- BiTe [No. 166], +2.25% biaxial strain in the (0001) plane: DFT-PBEsol unit-cell parameter a 4.888 Å, unit-cell edge length c 9.275 Å, theoretical density 8.738 g/cc, mean nearest-neighbour distance 3.218 Å, shortest bond length from Te to its first coordination sphere 3.218 Å, distance from Te to its farthest first-shell neighbor 3.218 Å; vs lab value: unstrained BiTe (tsumoite, hexagonal, P-3m1): density 8.16 g/cm³
- LiF [No. 225]: PBE+D3 volume 8.0 Å³ per atom; vs lab value: volume 8.17 Å³/atom (diffraction)
- LiBiSeTe [No. 31]: GLLB-SC mh* (harmonic average over directions) 0.634 m0
- BaAl2ZrS6 [No. 121]: SevenNet-l3i5 (machine-learned potential) volume 20.4 Å³ per atom
- Pb3ZrTi2S9 [P-3m1]: MACE-MPA-0 (machine-learned potential) volume 23.5 Å³ per atom
- Al2PAs [No. 160], -1.2% biaxial strain in the (0001) plane: HSE06@PBE calculated lowest direct bandgap 2.952 eV
- KLaMg2O4 [No. 123], -3% biaxial strain in the (001) plane: DFT-PBEsol volume 13.8 Å³ per atom
- CdHgZn2S4 [No. 8]: Stillinger-Weber (force field) bulk modulus B0 83 GPa